Simulation summary

## SnWSeTe3 (P3m1)
r2SCAN+rVV10 results
density of states within about 0.2 eV of the Fermi energy: 0.363 states/eV per atom

## Ti3Co3Ge2Si (P-62m), -0.5% biaxial strain in the (0001) plane
DFT (LDA) results
remark: doubtful: the average over energy may be far from the value at the Fermi level itself, and can even change the other way
density of states within about 0.2 eV of the Fermi energy: 0.885 states/eV per atom

## Cu3Au-type Ir$_{3}$Nb
WC results
density of states within about 0.2 eV of the Fermi energy: 0.403 states/eV per atom
average v$_{F}$: 5.922 10⁵ m/s

## N$_{4}$Ru$_{2}$TiZr (Cmmm), under 2 GPa pressure
DFT (LDA) results
density of states within about 0.2 eV of the Fermi energy: 0.777 states/eV per atom
max. atomic spin moment m$_{s}$: 0.000 Bohr magnetons

## C$_{2}$SiTa (P3m1)
DFT (PBE) results
density of states within about 0.2 eV of the Fermi energy: 0.493 states/eV per atom
average v$_{F}$: 3.259 10⁵ m/s

## B1 CGe
rSCAN results
density of states within about 0.2 eV of the Fermi energy: 0.389 states/eV per atom
average v$_{F}$: 7.071 10⁵ m/s

## hcp Co (P6$_{3}$/mmc), (0001) biaxial strain, ε = -4.5%
DFT (r2SCAN) results
density of states within about 0.2 eV of the Fermi energy: 0.808 states/eV per atom
average v$_{F}$: 3.885 10⁵ m/s
spin polarisation near the Fermi level: -72.14 %
max. atomic spin moment m$_{s}$: 1.922 Bohr magnetons
observed: unstrained Co (P63/mmc): ordered moment = 1.71 μB (powder, for Co)

## BaPPd$_{2}$Sb (P4mm)
DFT (PBEsol) results
density of states within about 0.2 eV of the Fermi energy: 0.343 states/eV per atom

## NaPdPtSb (P3m1), lattice fixed to that of PdPtSbBi
DFT (PBEsol) results
density of states within about 0.2 eV of the Fermi energy: 0.558 states/eV per atom
average v$_{F}$: 4.784 10⁵ m/s

## TiP-type AsZr (P6$_{3}$/mmc)
revPBE results
density of states within about 0.2 eV of the Fermi energy: 0.331 states/eV per atom

## Hf$_{2}$N$_{4}$WZr (P$\bar{3}$m1)
RPBE results
density of states within about 0.2 eV of the Fermi energy: 0.444 states/eV per atom

## AlCuMn$_{2}$ (Pmmm)
DFT (PBEsol) results
density of states within about 0.2 eV of the Fermi energy: 0.804 states/eV per atom
average v$_{F}$: 3.146 10⁵ m/s
spin polarisation near the Fermi level: -35.93 %
max. atomic spin moment m$_{s}$: 2.628 Bohr magnetons

## IrSi (P2$_{1}$3), lattice fixed to that of CoSi
WC results
density of states within about 0.2 eV of the Fermi energy: 0.066 states/eV per atom

## Al$_{3}$FeY$_{2}$ (R$\bar{3}$m)
LDA (VWN) results
density of states within about 0.2 eV of the Fermi energy: 0.892 states/eV per atom
spin polarisation near the Fermi level: -25.87 %
max. atomic spin moment m$_{s}$: 2.022 Bohr magnetons

## B$_{4}$CoFe$_{3}$ (Pm), biaxially strained by -2.25% in the (001) plane, cell otherwise fixed
DFT (PBE) results
density of states within about 0.2 eV of the Fermi energy: 0.639 states/eV per atom
spin polarisation near the Fermi level: -70.79 %
max. atomic spin moment m$_{s}$: 1.254 Bohr magnetons
mean in-plane normal stress in the tension-positive convention: -17.35 GPa

## ReTe$_{2}$ (P$\bar{3}$m1)
SCAN results
density of states within about 0.2 eV of the Fermi energy: 0.558 states/eV per atom
average v$_{F}$: 4.458 10⁵ m/s
spin polarisation near the Fermi level: 29.45 %
max. atomic spin moment m$_{s}$: 1.303 Bohr magnetons

## Al$_{2}$CGeZn (P3m1), under 8 GPa pressure
DFT (PBEsol) results
density of states within about 0.2 eV of the Fermi energy: 0.366 states/eV per atom

## Bi$_{2}$Sn$_{3}$ (Pn$\bar{3}$m)
DFT (LDA) results
remark: doubtful
density of states within about 0.2 eV of the Fermi energy: 0.312 states/eV per atom

## Bi$_{2}$Mg (P6/mmm)
DFT (PBEsol) results
remark: doubtful
density of states within about 0.2 eV of the Fermi energy: 0.613 states/eV per atom
average v$_{F}$: 8.570 10⁵ m/s

## CoTi (Pm$\bar{3}$m)
DFT (PBEsol) results
remark: doubtful
density of states within about 0.2 eV of the Fermi energy: 1.122 states/eV per atom
unscreened plasma energy averaged over polarisation directions: 5.445 eV
mean ρ$_{0}$ × λ over crystal directions: 6.517 10⁻¹⁶ Ω m²

## Ga-I, (001) biaxial strain, ε = -3.6%
RPBE+D3 results
density of states within about 0.2 eV of the Fermi energy: 0.233 states/eV per atom
strain energy E$_{s}$: 19.97 meV atom⁻¹
mean in-plane normal stress in the tension-positive convention: -4.376 GPa

## NbW2GeSi5 (Cm)
SCAN results
density of states within about 0.2 eV of the Fermi energy: 0.252 states/eV per atom

## AgAl$_{2}$SbSn$_{2}$ (P$\bar{6}$m2)
LAK results
remark: doubtful
density of states within about 0.2 eV of the Fermi energy: 0.335 states/eV per atom

## Ge$_{2}$NbNiSi$_{2}$ (F222)
DFT (LDA) results
density of states within about 0.2 eV of the Fermi energy: 0.666 states/eV per atom